Simulation summary

Measurements on Al0.6Ga0.4N (alloy, wurtzite, P63mc) find a band gap of 4.72 eV (film, 295 K, optical transmission).
Q: What does DFT-LDA give for the (1 1 0) facet of gallium aluminum nitride Ga2Al3N5 [I4/mmm] (film thickness 8.2 Å)?
A: The calculated band gap is 1.55 eV.

Q: What does HSE give for a Zn_Ag center in intermetallic AgInGa2 [P4/mmm] (on 1 of 8 sublattice sites) (remark: doubtful)?
A: The substitution energy is 0.08 eV.

Task: estimate the TPSS result for a neutral Ir vacancy (site 2 of 3) in Ir3RhAl6 [P3m1] (30-atom cell, from the pure elements) (remark: doubtful: it includes the strain energy of another functional's geometry).
Answer: formation energy 1.79 eV

Q: What does DD-r2SCANH give for an I_Br center (site 1 of 2) in cesium yttrium indium bromide CsYIn2Br6 [R3] (on 1 of 18 sublattice sites)?
A: The calculated widest gap near the Fermi level is 4.507 eV and the calculated gap between filled and empty levels is 4.507 eV.

Q: What does r2SCAN+rVV10 give for a neutral V_Mn center in barium lanthanum manganese oxide BaLa2Mn2O7 [I4/mmm] (supercell size: 24 atoms, reference: pure elements)?
A: The formation energy is 4.62 eV.

Task: estimate the HSE result for the (1 0 0) facet of intermetallic Ti2TaMo6 [C2/m] (film thickness 7.7 Å).
Answer: density of states within about 0.2 eV of the Fermi level 0.729 states/eV per atom

Task: estimate the SOGGA result for the (1 1 0) facet of CN3Nb2Ti2 [P4/mmm] (film thickness 6.5 Å).
Answer: work function 2.96 eV

Q: What does GGA-PBEsol give for Ba4H4SeTe [Cmmm]?
A: The bulk modulus is 36 GPa.

Q: What does r²SCAN give for the (11-20) facet of cadmium mercury selenide Cd3Hg2Se5 [R3m] (film thickness 6.5 Å)?
A: The surface energy is 0.32 J/m2.

Task: estimate the r2SCAN+D3(BJ) result for a sheet of vanadium molybdenum sulfide V2MoS6 [C2/m] (1L).
Answer: mean distance to the nearest neighbour 2.310 Å, height between the outermost atoms 3.147 Å, lattice constant a 3.186 Å and lattice constant b 16.63 Å

Q: What does PBEsol+DMFT give for the palladium tin fluoride PdSnF6 [R-3m]?
A: The largest lasting moment of a d shell in the paramagnet is 0.023 μB and the largest instantaneous moment of a d shell is 1.018 μB.

Q: What does HSE give for a Ti_Y center in barium yttrium antimonide Ba3YSb3 [C2/c] (on 1 of 4 sublattice sites)?
A: The calculated widest gap near the Fermi level is 0.639 eV, the calculated gap between filled and empty levels is 0.639 eV, the net spin moment of the cell is 1 μB and the largest spin moment on one atom is 1.072 μB.

In experiments on Sn3O4 (P21/c), the band gap is 2.46 eV (powder, nanostructure, UV-vis diffuse reflectance).
Task: estimate the optB88-vdW result for a Tl_Sn center (3-fold site) in tin oxide Sn3O4 [P21/c] (on 1 of 12 sublattice sites).
Answer: calculated widest gap near the Fermi level 1.642 eV and calculated gap between filled and empty levels 0.000 eV

Q: What does GW (G₀W₀@r2SCAN) give for intermetallic Rb3K2AuBi2 [R-3m]?
A: The calculated widest gap near the Fermi level is 0.897 eV and the calculated gap between filled and empty levels is 0.897 eV.

Task: estimate the r2SCAN+SOC result for a neutral La vacancy (14-fold site) in La5Pd2Ga [Fmmm] (32-atom cell, from the pure elements) (remark: doubtful: it includes the strain energy of another functional's geometry).
Answer: formation energy 0.88 eV

Q: What does HSE give for a neutral v_V center in intermetallic ScVAu4 [P4/mmm] (supercell size: 24 atoms, reference: pure elements) (remark: doubtful: it includes the strain energy of another functional's geometry)?
A: The formation energy is 2.02 eV.